DFT results

[PBEsol] MgCd3Zn3Se7 (space group R3m, rhombohedral): atomic volume = 25 Å^3/atom
[PET-OMAD-S (machine-learned potential)] LaAs (space group F-43m): atomic volume = 38 Å^3/atom [experimental value: LaAs (Fm-3m): volume 28.72 Å³/atom (diffraction)]
[PBEsol] Na2SiMoO6 (space group R-3, rhombohedral): atomic volume = 10 Å^3/atom
[PBE] WCo2Al (space group Fm-3m, cubic), spins antiparallel between neighbouring (110) planes: atomic volume = 13 Å^3/atom
[PBE] GaSb: atomic volume = 30 Å^3/atom
[r2SCAN+rVV10] Sn2Ge2SeTe3 (space group Pm), +0.5% biaxial strain in the (001) plane: atomic volume = 29 Å^3/atom
[r2SCAN] K2Sn2Se5 (space group C2/c), at 4.5 GPa: atomic volume = 27 Å^3/atom
[SevenNet-l3i5+D3(BJ) (machine-learned potential)] Bi2STe2 (space group R3m, rhombohedral): atomic volume = 30 Å^3/atom [experimental value: Bi2STe2 (R-3m): volume 32.29 Å³/atom (diffraction)]
[CHGNet 0.3.0 (machine-learned potential)] Li2CuF4 (space group P21/c, monoclinic): atomic volume = 10 Å^3/atom
[MS2] AgCu (space group P4/mmm, tetragonal), uniaxial strain ∥ [001]: +1.5%: atomic volume = 14 Å^3/atom
[PBE] V2O3 (space group R-3m, rhombohedral): atomic volume = 19 Å^3/atom [experimental value: V2O3 (R-3c): volume 9.88 Å³/atom (diffraction)]
[PBE] Sc5N4P (space group C2/m): atomic volume = 13 Å^3/atom